{"compound": "Hg3Mg3ZnSe7", "space_group": "R3, rhombohedral", "method": "r2SCAN meta-GGA", "volume [Å³/atom]": 27.0}
{"compound": "ZnO (zinc monoxide)", "space_group": "P3m1, trigonal", "method": "GGA-PBEsol", "volume [Å³/atom]": 11.8, "lab value": "ZnO (P63mc): volume 11.90 Å³/atom (293 K, diffraction)"}